## Ni₂IrTiGe₂ in P4mm
DFT-PBEsol results
cell volume per atom: 13.3 Å³/atom

## GaMn₂V in Fm3̄m
DFT (r2SCAN) results
remark: doubtful
cell volume per atom: 13.9 Å³/atom
observed: volume = 14.15 Å³/atom (diffraction)

## Au₃Y₂Ca in P4/mmm
DFT (r2SCAN) results
cell volume per atom: 23.3 Å³/atom

## Mg₄As₃P₅ in P1
MACE-MPA-0 (machine-learned potential) results
cell volume per atom: 24.7 Å³/atom

## SnSi₅Ge₈ in Cm
DFT (r2SCAN) results
cell volume per atom: 22.5 Å³/atom

## BaSr2S3 in C2/c
DFT-PBEsol results
cell volume per atom: 28.3 Å³/atom

## Cd3Mg2ZnSe5Te in Cm
hybrid DFT (HSE06) results
cell volume per atom: 28.1 Å³/atom

## Mo₂WSn₂S₁₀ in Cm
rVV10 results
cell volume per atom: 21.1 Å³/atom